Computed values

[PBE0] trigonal As2 Ga3 Sb1 [No. 156]: calculated lowest direct bandgap = 0.701 eV
[PBE] trigonal C2 Si1 Ti1 [No. 156], at 9 GPa: me* = 0.91 m₀
[PET-OMat-S (machine-learned potential)] WMoAsP [Pmm2], +1.5% uniaxial strain along [010]: atomic volume = 15.5 A^3/atom
[PET-OMat-S (machine-learned potential)] monoclinic Pd3 Pt1 Si4 [No. 6]: formation energy per atom = -0.57 eV/atom
[PBEsol] KNa2LiO2 [I4mm]: εs = 21.5
[r2SCAN] monoclinic Cr1 Cu2 O4 [No. 15]: average DOS within approximately ±0.4 eV of the Fermi level = 0.480 states/eV per atom, spin polarisation of the electronic states near the Fermi level = 77.75 %, largest atomic spin magnetic moment = 2.449 μ_B
[HSE06] wurtzite BAs [P63mc]: calculated energy gap = 1.80 eV; vs observed: BAs (cubic (zinc blende), F-43m): band gap 1.82 eV (single crystal, 300 K, UV-visible absorption)
[LAK] hexagonal Bi1 Ga1 O3 [No. 194]: orientationally averaged effective hole mass (harmonic average) = 1.262 m₀
[mBJ] rhombohedral Bi1 Li2 Nb1 O6 [No. 146]: calculated lowest direct bandgap = 2.688 eV
[PBEsol] tetragonal Ge1 O4 Zr1 [No. 113]: formation energy per atom = -2.55 eV/atom
[PBEsol] rhombohedral C3 Hf2 N1 Zr2 [No. 166], biaxially strained by -3.6% in the (0001) plane: average DOS within approximately ±0.2 eV of the Fermi level = 0.178 states/eV per atom, total energy per atom referenced to zero strain = 58.84 meV/atom, average in-plane stress (tensile positive) = -22.22 GPa
[PBE+U] monoclinic As2 Mn1 O9 P1 [No. 15]: atomic volume = 13.9 A^3/atom
[optB88-vdW] SnSi4C5 [P3m1]: me* = 0.42 m₀
[PBE] anatase TiO2 [I41/amd], +2% biaxial strain in the (001) plane: total energy per atom referenced to zero strain = 7.785 meV/atom, average in-plane stress (tensile positive) = 5.348 GPa
[r2SCAN] Sn2SeTe [P4/mmm], at 1.5 GPa: atomic volume = 29.1 A^3/atom
[PBE] Pb2TiHfO6 [P4/mmm], at 4 GPa (remark: doubtful): me* = 0.73 m₀